Simulation summary

crystal, space group, system, functional, volume [A^3/atom], expt.
In2ScSb2As, #187, -, r²SCAN+D3(BJ), 33.8, -
Sn4Pt, #68, (001) plane strained biaxially by +0.5%, PBEsol, 23.5, unstrained Sn4Pt (Ccce): volume = 23.39 Å³/atom (diffraction)
Nb2NiHg2O8, #15, -, PBE+U, 13.0, -
Al2CaSrO6, #123, pressure: 3 GPa, PBE, 10.7, -
Sn2S3Se, #46, (001) plane strained biaxially by -0.5%, PBE, 25.0, -
PbHgTe2, R-3m, -, r²SCAN, 31.4, -
hexagonal Pt2Si, -, (0001) plane strained biaxially by -1.5%, r²SCAN+SOC, 14.4, unstrained Pt2Si (I4/mmm): volume = 15.49 Å³/atom (diffraction)
In3SbBi2, #156, -, PBE, 39.3, -
TlCdHg4Sr2, #166, -, PBE, 28.4, -
AlNi2Sb, #99, (100) plane strained biaxially by +3%, PBE, 15.1, -
PbGe, #216, -, PET-OMAD-S (machine-learned potential), 31.6, -
RuTi2SeS2, #5, -, PBE, 15.7, -
AlScGa2O6, #123, -, MACE-MPA-0 (machine-learned potential), 12.1, -
TiSiC2, #186, -, PBEsol, 11.6, -
ZnSiO3, Imm2, -, PBEsol, 8.7, ZnSiO3 (C2/c): volume = 11.05 Å³/atom (diffraction)
Cu3Ni, #166, (0001) plane strained biaxially by -2%, PBEsol, 10.8, -
VTaSi4, #3, (001) plane strained biaxially by +1%, LDA, 13.4, -
CuAlF4, Cmmm, -, LDA, 11.0, -
rock-salt NdS, -, under uniaxial strain of -2.4% in the [001] direction, SCAN, 23.8, unstrained NdS (Fm-3m): volume = 22.92 Å³/atom (diffraction)
CuCdInO3, P3m1, -, PBEsol, 12.2, -
Sn2Si5Ge, #156, under uniaxial strain of +0.5% in the [11-20] direction, PBE, 24.5, -
In7P6As, Imm2, -0.5% uniaxial strain along [001], PET-OMat-S (machine-learned potential), 26.8, -
In2NAs, #156, -, LDA, 21.0, -
Mg2HgSeTe2, I-4m2, -, PET-MAD-S 1.6 (machine-learned potential), 31.7, -
GaIn3P4, Cm, -, PET-MAD-S 1.6 (machine-learned potential), 24.3, -
PdAu, Imm2, -, SevenNet-l3i5 (machine-learned potential), 16.7, -
WNa3N3, #9, (010) plane strained biaxially by +1%, MACE-MPA-0 (machine-learned potential), 16.1, "unstrained WNa3N3 (Cc): volume = 15.37 Å³/atom (293 K, diffraction)"
Sn3Ge7, Cm, -, PET-MAD-S 1.6 (machine-learned potential), 26.5, -
AlScO3, #160, -, MACE-MPA-0 (machine-learned potential), 10.6, "AlScO3 (Pnma): volume = 9.30 Å³/atom (293 K, diffraction)"
Sn2Ir, #225, pressure: 4 GPa, optB88-vdW, 21.6, Sn2Ir (Fm-3m) at ambient pressure: volume = 21.22 Å³/atom (diffraction)
AlNi, #166, under uniaxial strain of +0.8% in the [1-100] direction, MEAM (force field), 12.9, unstrained AlNi (Pm-3m): volume = 11.96 Å³/atom (diffraction)
NiMnF4, #65, under uniaxial strain of -0.8% in the [100] direction, PBEsol, 11.8, -